Calculated properties

Q: What does vdW-DF2 give for the thallium magnesium aluminum chloride TlMgAlCl6 (P312, #149)?
A: The G_VRH is 9.80 GPa, the E_Hill is 25.78 GPa, the elastic stiffness c11 is 49.09 GPa, the elastic stiffness c12 is 22.00 GPa and the elastic stiffness c13 is 16.43 GPa.

Task: estimate the DFT-HSE06 result for the strontium aluminum oxide SrAl2O4 (P2_1/m, #11).
Answer: G_VRH 87.78 GPa, E_Hill 221.8 GPa, highest Γ-point phonon frequency of the simulation cell 710.3 1/cm, ν (Hill average) 0.263, longitudinal wave speed c_L in a polycrystal 7.871 km s⁻¹ and v_t (polycrystal) 4.461 km s⁻¹

Q: What does PET-OMAD-S (machine-learned potential) give for the aluminum niobium oxide AlNbO4 (Pnc2, #30)?
A: The G_VRH is 77.84 GPa, the E_Hill is 206.4 GPa, the ν (Hill average) is 0.326, the longitudinal wave speed c_L in a polycrystal is 7.719 km s⁻¹, the v_t (polycrystal) is 3.926 km s⁻¹ and the elastic Debye temperature θ_D is 606.5 K.

Task: estimate the SevenNet-0 (machine-learned potential) result for the Na-Sr-Zn-Bi compound NaSrZnBi (F-43m, #216).
Answer: G_VRH 5.79 GPa, E_Hill 16.12 GPa, elastic stiffness c11 29.59 GPa, elastic stiffness c12 22.86 GPa, elastic stiffness c44 8.32 GPa and ν (Hill average) 0.393

Task: estimate the PET-OMAD-S (machine-learned potential) result for TiCuAl6 (P4/mmm).
Answer: G_VRH 28.69 GPa, E_Hill 77.91 GPa, elastic stiffness c11 166.9 GPa, elastic stiffness c12 72.84 GPa, elastic stiffness c13 51.15 GPa and elastic stiffness c33 143.7 GPa

Task: estimate the PET-OMAD-S (machine-learned potential) result for Ti3Ru2Ir (P4/mmm).
Answer: G_VRH 84.93 GPa, E_Hill 224.7 GPa, elastic stiffness c11 302.6 GPa, elastic stiffness c12 172.3 GPa, elastic stiffness c13 156.1 GPa and elastic stiffness c33 329.8 GPa

Q: What does SevenNet-l3i5 (machine-learned potential) give for the Hf-Rh-Pt-Pd compound HfRhPtPd (Pmmm, #47)?
A: The G_VRH is 66.28 GPa, the E_Hill is 179.7 GPa, the ν (Hill average) is 0.356, the longitudinal wave speed c_L in a polycrystal is 4.434 km s⁻¹, the v_t (polycrystal) is 2.099 km s⁻¹ and the elastic Debye temperature θ_D is 278.5 K.

Q: What does EAM (force field) give for the Ta-Pt compound Ta5Pt (Cmmm, #65)?
A: The G_VRH is 61.26 GPa, the E_Hill is 165.9 GPa, the ν (Hill average) is 0.354, the longitudinal wave speed c_L in a polycrystal is 3.985 km s⁻¹, the v_t (polycrystal) is 1.896 km s⁻¹ and the elastic Debye temperature θ_D is 242.9 K.

Task: estimate the MACE-MPA-0 (machine-learned potential) result for Cu2CdSnSe3S (Cm, #8).
Answer: G_VRH 18.32 GPa, E_Hill 49.22 GPa, highest Γ-point phonon frequency of the simulation cell 283.0 1/cm, excess enthalpy over a mechanical mixture of I-42m Cu2CdSnSe4 and I-42m Cu2CdSnS4 -0.184 meV atom⁻¹, ν (Hill average) 0.343 and longitudinal wave speed c_L in a polycrystal 3.794 km s⁻¹

Task: estimate the PET-MAD-S 1.6 (machine-learned potential) result for In3Ga3Sb2As4 (Cm, #8).
Answer: G_VRH 28.72 GPa, E_Hill 73.05 GPa, highest Γ-point phonon frequency of the simulation cell 239.3 1/cm, ν (Hill average) 0.272, theoretical Vickers hardness (H_v, empirical model) 4.336 GPa and longitudinal wave speed c_L in a polycrystal 4.075 km s⁻¹

Task: estimate the MACE-MPA-0 (machine-learned potential) result for ordered Hg0.25Zn0.75S0.25Te0.75 (Amm2, #38).
Answer: G_VRH 18.66 GPa, E_Hill 49.20 GPa, ν (Hill average) 0.318, longitudinal wave speed c_L in a polycrystal 3.471 km s⁻¹, v_t (polycrystal) 1.792 km s⁻¹ and elastic Debye temperature θ_D 194.4 K

Task: estimate the DFT-PBEsol result for the indium gallium aluminum nitride In3Ga2AlN6 (Pmm2, #25).
Answer: G_VRH 74.37 GPa, E_Hill 193.4 GPa, ν (Hill average) 0.300, theoretical Vickers hardness (H_v, empirical model) 11.23 GPa and longitudinal wave speed c_L in a polycrystal 6.442 km s⁻¹

Q: What does SevenNet-l3i5+D3(BJ) (machine-learned potential) give for BeZnBr4 (I222)?
A: The G_VRH is 5.50 GPa, the E_Hill is 14.33 GPa, the highest Γ-point phonon frequency of the simulation cell is 490.4 1/cm and the ν (Hill average) is 0.303.

Q: What does PET-OMat-S (machine-learned potential) give for the niobium vanadium nitride NbV2N (C2/m, #12)?
A: The G_VRH is 94.24 GPa, the E_Hill is 246.0 GPa, the ν (Hill average) is 0.305, the longitudinal wave speed c_L in a polycrystal is 6.995 km s⁻¹, the v_t (polycrystal) is 3.703 km s⁻¹ and the elastic Debye temperature θ_D is 529.4 K.

Task: estimate the PET-MAD-S 1.6 (machine-learned potential) result for the radium zinc fluoride Ra2ZnF6 (P-3m1, #164).
Answer: G_VRH 29.09 GPa, E_Hill 76.69 GPa, elastic stiffness c11 108.6 GPa, elastic stiffness c12 48.76 GPa, elastic stiffness c13 57.88 GPa and elastic stiffness c33 88.16 GPa

Task: estimate the PET-OMAD-S (machine-learned potential) result for RuAl2 (Fddd).
Answer: G_VRH 96.13 GPa, E_Hill 241.6 GPa, ν (Hill average) 0.257, longitudinal wave speed c_L in a polycrystal 6.842 km s⁻¹, v_t (polycrystal) 3.916 km s⁻¹ and elastic Debye temperature θ_D 541.5 K
In experiments on it, the Debye temperature is 520 K (orthorhombic TiSi2 type, ceramic, from elastic constants, ultrasonic pulse echo).

Task: estimate the optB88-vdW result for Ga2TeSe (R3m).
Answer: G_VRH 18.80 GPa, E_Hill 47.33 GPa, elastic stiffness c11 79.20 GPa, elastic stiffness c12 23.57 GPa and elastic stiffness c13 15.84 GPa

Task: estimate the PET-OMat-S (machine-learned potential) result for the Co-Nb-V compound Co4Nb3V (I4/mmm, #139).
Answer: G_VRH 54.62 GPa, E_Hill 149.9 GPa, highest Γ-point phonon frequency of the simulation cell 283.0 1/cm, excess enthalpy over a mechanical mixture of P4/mmm CoV and P4/mmm CoNb 29.60 meV atom⁻¹, ν (Hill average) 0.372 and longitudinal wave speed c_L in a polycrystal 5.586 km s⁻¹

Q: What does MACE-MPA-0 (machine-learned potential) give for AgBGeO4 (I-4, #82)?
A: The G_VRH is 35.49 GPa, the E_Hill is 96.06 GPa, the elastic stiffness c11 is 178.8 GPa, the elastic stiffness c12 is 77.30 GPa, the elastic stiffness c13 is 87.58 GPa and the elastic stiffness c33 is 129.1 GPa.

Q: What does DFT-PBEsol give for the Nb-Os-Ni-Sn compound Nb2OsNiSn2 (I-42d, #122)?
A: The G_VRH is 74.13 GPa, the E_Hill is 194.2 GPa, the elastic stiffness c11 is 273.0 GPa, the elastic stiffness c12 is 121.4 GPa and the elastic stiffness c13 is 118.4 GPa.

Task: estimate the GFN1-xTB (tight binding) result for the zirconium molybdenum selenide ZrMoSe4 (P-6m2, #187) (remark: doubtful: it relaxed to a cell whose proportions differ from the given one's by over 8%).
Answer: G_VRH 15.81 GPa, E_Hill 42.49 GPa, elastic stiffness c11 111.4 GPa, elastic stiffness c12 43.37 GPa and elastic stiffness c13 13.55 GPa

Task: estimate the PET-OMAD-S (machine-learned potential) result for GeTiO4 (P2/c, #13).
Answer: G_VRH 107.7 GPa, E_Hill 279.0 GPa, ν (Hill average) 0.296, longitudinal wave speed c_L in a polycrystal 8.392 km s⁻¹, v_t (polycrystal) 4.519 km s⁻¹ and elastic Debye temperature θ_D 704.6 K

Q: What does LDA+SOC give for the strontium calcium antimonide SrCaSb (I4/mmm, #139)?
A: The G_VRH is 27.02 GPa, the E_Hill is 65.53 GPa, the elastic stiffness c11 is 67.70 GPa, the elastic stiffness c12 is 22.49 GPa, the elastic stiffness c13 is 17.84 GPa and the elastic stiffness c33 is 92.59 GPa.

Q: What does PET-OMAD-S (machine-learned potential) give for the barium lutetium silver selenide BaLuAgSe3 (Cmcm, #63)?
A: The G_VRH is 20.44 GPa, the E_Hill is 52.93 GPa, the ν (Hill average) is 0.295, the longitudinal wave speed c_L in a polycrystal is 3.143 km s⁻¹, the v_t (polycrystal) is 1.695 km s⁻¹ and the elastic Debye temperature θ_D is 191.2 K.

Q: What does PET-OMat-S (machine-learned potential) give for TaGeAs (I4mm, #107)?
A: The G_VRH is 99.74 GPa, the E_Hill is 241.0 GPa, the elastic stiffness c11 is 233.6 GPa, the elastic stiffness c12 is 88.84 GPa, the elastic stiffness c13 is 78.85 GPa and the elastic stiffness c33 is 279.7 GPa.

Q: What does DFT-PBEsol give for TiV3O6 (R3) (remark: doubtful)?
A: The G_VRH is 91.41 GPa, the E_Hill is 243.7 GPa, the elastic stiffness c11 is 334.7 GPa, the elastic stiffness c12 is 176.2 GPa, the elastic stiffness c13 is 198.6 GPa and the elastic stiffness c33 is 386.7 GPa.

Task: estimate the DFT-PBEsol result for K2NaLiCu4Se4 (C2/m).
Answer: G_VRH 23.14 GPa, E_Hill 58.79 GPa, highest Γ-point phonon frequency of the simulation cell 235.8 1/cm, ν (Hill average) 0.270, longitudinal wave speed c_L in a polycrystal 4.020 km s⁻¹ and v_t (polycrystal) 2.255 km s⁻¹

Q: What does PET-OMat-S (machine-learned potential) give for the Ir-Au compound Ir5Au (P4/mmm, #123)?
A: The G_VRH is 127.7 GPa, the E_Hill is 331.5 GPa, the elastic stiffness c11 is 506.1 GPa, the elastic stiffness c12 is 155.7 GPa, the elastic stiffness c13 is 194.9 GPa and the elastic stiffness c33 is 374.3 GPa.

Task: estimate the rVV10 result for As2OS2 (P1, #1).
Answer: G_VRH 11.48 GPa, E_Hill 28.98 GPa and ν (Hill average) 0.262

Q: What does PET-MAD-S 1.6 (machine-learned potential) give for the rubidium gold bromide Rb2AuBr (Fm-3m, #225)?
A: The G_VRH is 18.58 GPa, the E_Hill is 44.29 GPa, the elastic stiffness c11 is 49.47 GPa, the elastic stiffness c12 is 11.23 GPa, the elastic stiffness c44 is 18.22 GPa and the ν (Hill average) is 0.192.

Q: What does MACE-MPA-0 (machine-learned potential) give for MgSb4O8 (P-1)?
A: The G_VRH is 32.68 GPa, the E_Hill is 85.67 GPa, the ν (Hill average) is 0.311, the longitudinal wave speed c_L in a polycrystal is 4.673 km s⁻¹, the v_t (polycrystal) is 2.448 km s⁻¹ and the elastic Debye temperature θ_D is 330.7 K.

Q: What does MACE-MPA-0 (machine-learned potential) give for the Nb-Mo-Pt-Al compound Nb3Mo3PtAl (R3, #146)?
A: The G_VRH is 87.38 GPa, the E_Hill is 228.8 GPa, the elastic stiffness c11 is 315.2 GPa, the elastic stiffness c12 is 143.3 GPa, the elastic stiffness c13 is 150.6 GPa and the elastic stiffness c33 is 282.3 GPa.